Calculations on Ta15Sc2Nb13C15 [#8] (distant pair) with PET-OMat-S (machine-learned potential) yield an interaction energy of the pair (negative for attraction) of -0.024 eV.
With PET-OMat-S (machine-learned potential), we obtain for Co2Ni3As2 [Ibam] a lowest optical phonon at the zone centre (negative if imaginary) of 30.17 cm⁻¹.
With PET-OMat-S (machine-learned potential), we obtain for Ta4VSi [#38] a volume of 16.6 Å³ per atom.
With HSE06+D3(BJ), we obtain for Ni2TeSe3 [#166] a density of states within about 0.4 eV of the Fermi level of 0.349 states/eV per atom.
Calculations on a neutral La vacancy (5-fold site) in La8As3P3N [R-3m] (30-atom cell, from the pure elements) with DFT-LDA (remark: doubtful: it includes the strain energy of another functional's geometry) yield a formation energy of 3.63 eV.
Calculations on a neutral missing silicon atom (v_Si) in YSc2RhAl3Si2 [#38] (36-site supercell, all Δμ = 0 relative to the elemental phases) with WC (remark: doubtful: it includes the strain energy of another functional's geometry) yield a formation energy of 2.70 eV.
Calculations on Eu2PBr [R-3m] with PET-OMat-S (machine-learned potential) yield a volume of 29.4 Å³ per atom. As measured, it has a volume of 30.39 Å³/atom (diffraction).
With DFT (PBEsol), we obtain for SrTi2Nb2O6 [Cmmm] a lattice constant a of 5.735 Å, a lattice constant b of 5.749 Å and a lattice constant c of 8.014 Å.
With rSCAN, we obtain for a neutral missing nitrogen atom (v_N) in CaPtN [#131] (24-site supercell, all Δμ = 0 relative to the elemental phases) (remark: doubtful: it includes the strain energy of another functional's geometry) a formation energy of 1.45 eV.
With DFT (PBEsol), we obtain for substitutional carbon on the nitrogen site (C_N) (site 6 of 7) in Hf2Ti2Cr3N7 [#160] (4.76% C-doped) a density of states within about 0.4 eV of the Fermi level of 0.328 states/eV per atom, a spin polarisation near the Fermi level of -20.58 %, a net spin moment of the cell of 17.3 μB and a largest spin moment on one atom of 1.955 μB.
With mBEEF, we obtain for HfTiNiSi3(010) [#38] (film 3.7 angstroms in thickness) (remark: doubtful: it includes the strain energy of another functional's geometry) a surface energy of 1.53 J/m².
Calculations on substitutional sodium on the hafnium site (Na_Hf) (site 1 of 2) in Hf5TiN6 [#155] (sublattice concentration 1/20) with r2SCAN meta-GGA yield a substitution energy of 2.61 eV.